DFT results

formula & space group & system & functional & remark & atomic volume [A^3/atom] & experimental value \\
\hline
Cu$_{2}$NiFe & #99 & - & LDA & - & 11 & - \\
C$_{4}$H$_{10}$Cl$_{2}$N$_{10}$Zn & #15 & ε$_{biax}$ = +3.6% in the (001) plane & r2SCAN+D3(BJ) & - & 11 & unstrained C4H10Cl2N10Zn (C2/c): volume 11.06 Å³/atom (120 K, diffraction) \\
TiNaS$_{2}$ & #164 & - & PBEsol & - & 18 & TiNaS2 (R-3m): volume 17.87 Å³/atom (diffraction) \\
Mo$_{3}$Ti$_{4}$ & #8 & - & HSE06 & - & 16 & - \\
Al$_{8}$PtAgGd$_{2}$Ge$_{4}$ & #12 & - & PBEsol & - & 20 & - \\
KCN & R3m & at 20 GPa & HSE06 & - & 13 & - \\
C10H24N2O4 & C2/m & - & MACE-MPA-0+D3(BJ) (machine-learned potential) & - & 9 & volume 9.15 Å³/atom (298 K, diffraction) \\
Cl & Cmce & - & HSE06+D3 & - & 32 & volume 27.53 Å³/atom (22 K, diffraction) \\
tetragonal Mo$_{2}$B & #140 & ε$_{biax}$ = +3% in the (100) plane & MACE-MPA-0 (machine-learned potential) & - & 12 & unstrained Mo2B (I4/mcm): volume 12.15 Å³/atom (diffraction) \\
Ga$_{5}$Ir$_{2}$Ba & #71 & - & r2SCAN & - & 21 & - \\
Sr2RuS4 & I4/mmm & at 1 GPa & WC & - & 22 & - \\
SnAuAg & #216 & - & HSE06 & - & 22 & - \\
Pd2GeSi & Pmc21 & - & WC & - & 15 & - \\
TiNi5Cu2 & I4/mmm & - & r2SCAN & - & 11 & - \\
NiAu$_{3}$Mo & #15 & - & r2SCAN & - & 16 & - \\
gamma-MgH$_{2}$ & - & uniaxial strain ∥ [010]: +0.8% & TM & - & 10 & unstrained MgH2 (P42/mnm): volume 10.27 Å³/atom (diffraction) \\
AlGa$_{3}$BP$_{5}$ & #160 & - & HSE06 & - & 19 & - \\
AuMgCa$_{2}$N & #123 & - & optB86b-vdW & - & 20 & - \\
Cu2TiS3 & Cc & - & PET-OMAD-S (machine-learned potential) & - & 18 & - \\
Mo3VTe8 & Pmm2 & - & vdW-DF2 & - & 30 & - \\
TaBiBa$_{2}$O$_{6}$ & #12 & uniaxial strain ∥ [001]: +1.5% & PET-MAD-S 1.6 (machine-learned potential) & - & 16 & - \\
Zn$_{2}$Fe & #139 & all spins aligned parallel & BEEF-vdW & - & 14 & - \\
BaV3O8 & C2/m & +2% biaxial strain in the (001) plane & r2SCAN & - & 15 & - \\
AlMn$_{3}$ & #123 & - & PET-OMat-S (machine-learned potential) & - & 12 & - \\
Ni$_{7}$Pt$_{3}$Fe$_{2}$ & #12 & - & PBEsol & - & 12 & - \\
y-Y$_{2}$Si$_{2}$O$_{7}$ & - & ε$_{biax}$ = +1% in the (001) plane & PET-OMat-S+D3(BJ) (machine-learned potential) & - & 13 & unstrained Y2Si2O7 (P21/m): volume 12.79 Å³/atom (diffraction) \\
LuMoN2 & R-3m & - & PET-OMAD-S (machine-learned potential) & - & 11 & - \\
SnSi$_{5}$N$_{8}$ & #216 & - & PBEsol & - & 9 & - \\
K2FeO2F4 & C2/m & - & r2SCAN & doubtful: two programs disagree under PBEsol & 14 & - \\
Hg3ZnS4 & P-43m & P-42m order & Stillinger-Weber (force field) & - & 24 & - \\
Pd$_{2}$Co & #63 & - & HSE03 & - & 15 & - \\
wurtzite CdO & P63mc & +1% uniaxial strain along [11-20] & PET-OMat-S (machine-learned potential) & - & 17 & unstrained CdO (Fm-3m): volume 12.94 Å³/atom (diffraction) \\